NaLiMgSiS₄ (Pc), temperature: 300 | r²SCAN+rVV10 | LTC in the direction of easiest heat flow at room temperature from the phonon Boltzmann equation at the r2SCAN level 3.09 W m-1 K-1 | κL (avg., isotopically pure, 300 K, r2SCAN-BTE) 2.29 W m-1 K-1 | proportion of heat-carrying phonon scattering due to four-phonon interactions in an r2SCAN BTE calculation at room temperature 18.0 % | phonon MFP at 50% of cumulative κL at room temperature from the Boltzmann transport equation with r2SCAN 36.4 nm | a-axis lattice thermal conductivity at room temperature (r2SCAN, phonon BTE) 1.96 W m-1 K-1 | lattice thermal conductivity along the b axis at room temperature (BTE, r2SCAN) 1.76 W m-1 K-1
BaTe3O8 (P42/m), (100) surface | r²SCAN+rVV10 (remark: may be polar) | surface energy 0.97 J m-2
CuAu-ordered CuAlSe₂ | r²SCAN | ΔHf -0.74 eV per atom
Li₂LaGaSe₄ (I4̄2m), (101) face | r²SCAN | surface energy 0.50 J m-2
CdSc₂O₄ (Fd3̄m) | r²SCAN | net magnetization 0.00 Bohr magnetons per atom
ordered FeGe₀.₂₅Si₀.₇₅ (Im3̄m) | GGA-PBEsol | shear modulus of elasticity 103 GPa | modulus of elasticity 270 GPa
beta-NaFeO2-type ZnGeN₂ | DD-RSH-CAM with spin-orbit coupling | calculated DD-RSH-CAM minimum direct gap minus fundamental gap 0.00 eV
chalcopyrite-type BeSiP₂ | r²SCANh | V/N 16.6 Å3/atom
2H-LiTaSe2 (P63/mmc), temperature: 300, bands: hse06, carriers: holes, doping: 19 | perturbation theory (r²SCAN) | high-frequency dielectric constant used as input to AMSET 11.7
ThAl₃C₃ (P6₃/mmc) | r²SCAN, for the best-conducting or the mean polarisation | ħω at interband Im ε = 1 (best-conducting or mean polarization) 0.90 eV
Mn₂Co (I4/mmm) | r²SCAN | V/N 12.6 Å3/atom
As₂O₅ (C2/c) | HSE | V/N 11.5 Å3/atom; vs measured: As2O5 (P212121): volume 12.07 Å³/atom (diffraction)
Co₃Ni₁₂Ga (Im3̄m) | r²SCAN | shear modulus of elasticity 97 GPa | modulus of elasticity 254 GPa
NaIO₃ (Pnma) | HSE | calculated Eg 5.11 eV
CaW₄C₄ (I4/m), (130) face | GGA-PBEsol | work function Φ 4.08 eV
Rb₄Zn₆Ga₄SnSb₁₂ (I4̄3m) | r²SCAN | calculated direct band gap 1.04 eV
Tl₂AgBrCl₂ (P1) | r²SCAN with the gap of HSE06, with independent particles | film k at 193 nm 1.40 | refractive index n of the film at 193 nm 2.35
BaAs₂O₆ (C2/c), temperature: 300 | Boltzmann equation in PET-MAD, on a structure that the potential relaxed and DFT didn't | mean lattice thermal conductivity κL at room temperature (BTE, machine learning potential) 1.90 W m-1 K-1 | lattice thermal conductivity along the most conductive direction at room temperature from the Boltzmann transport equation with a machine-learned potential 2.52 W m-1 K-1 | smallest eigenvalue of κ_lat (ML potential, phonon BTE, T = 300 K) 1.40 W m-1 K-1 | ratio of largest to smallest principal lattice thermal conductivity at room temperature from the phonon Boltzmann equation with a machine-learnt potential 1.80 | κL,avg (300 K, isotopically pure, BTE, MLIP) 1.90 W m-1 K-1 | MLIP-BTE average phonon linewidth normalized by frequency at room temperature 2.90 %
Sr3PdO4 (Pnma) | r²SCAN+rVV10 | density ρ 5.81 g cm⁻³ | energy relative to the most stable decomposition products 84 meV atom⁻¹ | cohesive energy of the solid 5.14 eV per atom
Rh₃(AsO₄)(PO₄)₂ (Cmcm) | r²SCAN | V/N 10.9 Å3/atom
BiGa2O4 (I41/amd) | r²SCAN | 633 nm reflectivity contrast between light polarizations 48 points | avg. imaginary dielectric constant from band-to-band transitions (800–2500 nm) 0.5 | mean absorption cross section per unit volume of a small sphere in water at wavelengths from 700 to 1350 nm 36.4 μm² per μm³ | mean absorption cross section per unit volume of a small sphere in water at wavelengths from 400 to 700 nm 4.2 μm² per μm³
OsPtP4 (P21/c) | r²SCAN | V/N 15.8 Å3/atom
Ac₃Os (P6₃22) | r²SCAN | net magnetization 0.00 Bohr magnetons per atom
MgMnF₄ (P2/c) | r²SCAN+U | ΔHf -3.39 eV per atom
Cr₂SiO₅ (I4₁/amd), compare: mixture | RPBE | RPBE band gap 1.66 eV
Ru2Os4Ir (P63/mmc) | r²SCAN | density ρ 19.72 g cm⁻³ | energy relative to the most stable decomposition products 2 meV atom⁻¹ | cohesive energy of the solid 7.48 eV per atom | DOS at EF 0.67 per eV per atom
Ru₂AlP (P2₁) | r²SCAN | K0 199 GPa
BaCu₄Al₄ (I4/mmm) | r²SCAN | V/N 17.2 Å3/atom
Cs₂ZrTe₃ (P2₁/c), (021) face | r²SCAN | surface energy 0.25 J m-2
ScTi₄N₅ (I4/mmm) | r²SCAN | electrical resistivity at 300 K 23.7 uOhm cm
KCdInSb₂ (Pnma) | rev-vdW-DF2 | net magnetization 0.00 Bohr magnetons per atom
1T-ZrSe₂ (P3̄m1) | a model fitted to full electron-phonon transport (PBEsol, on bands fitted to HSE06's) | maximum power factor S²σ with electrons as carriers 12 μW/(cm K²)